First-principles data

Stillinger-Weber (force field) predicts that ordered Cd0.8Zn0.2Se0.4Te0.6 (space group No. 44) has a softest optical mode frequency at q = 0 (negative if unstable) of 42.13 cm⁻¹.

PET-OMat-S (machine-learned potential) predicts that Ti3FeSi4 (space group No. 146) has a ΔE_f of -0.48 eV/atom.

DFT-PBEsol gives silica (SiO2) (space group No. 70) a directional harmonic mean hole mass ⟨1/m_h*⟩⁻¹ of 2.342 mₑ.

RPBE predicts that Al2PN (space group P-4m2) (remark: doubtful) has a density of electronic states g(E) within roughly 0.2 eV on either side of the Fermi level of 0.073 states/eV per atom.

r2SCAN+rVV10 gives MoReSe4 (space group No. 187) a density of electronic states g(E) within roughly 0.2 eV on either side of the Fermi level of 0.374 states/eV per atom, a spin polarization around the Fermi energy of 78.58 % and a largest atomic spin magnetic moment of 0.912 μ_B.

DFT-PBE gives LaScNb2O8 (space group No. 5) a ΔE_f of -3.09 eV/atom.

PET-OMat-S (machine-learned potential) predicts that In3GaTe2Se2 (space group F222) (at 4.5 GPa) has an atomic volume of 26.1 Å3/atom.

DFT-PBEsol predicts that ordered Sn0.5Ge0.5 (space group No. 160) (-0.8% biaxial strain in the (0001) plane) has an atomic volume of 28.4 Å3/atom.

r2SCAN+D3(BJ) predicts that K2SrH2Br2 (space group No. 123) (at 2 GPa) has an atomic volume of 27.9 Å3/atom.

DFT-PBEsol gives GeSiN2O (space group No. 4) an effective mass of electrons of 0.42 mₑ.

DFT-PBE gives Na4TeO5 (space group No. 2) a lattice constant a of 5.774 Å, a lattice parameter b of 5.816 Å, a unit-cell parameter c of 8.633 Å, a theoretical density of 3.881 g/cm³, an average distance from each atom to its closest neighbor of 2.114 Å and a smallest first-neighbour distance of sodium of 2.318 Å. Experimentally, it has a = 5.563, b = 5.714, c = 8.462 Å (on the paper's own axes).

PBE+D3(BJ) gives NaSbTe2 (space group No. 166) a calculated E_gap of 0.75 eV. As measured, NaSbTe2 (alloy, Fm-3m) has a band gap of 0.47 eV.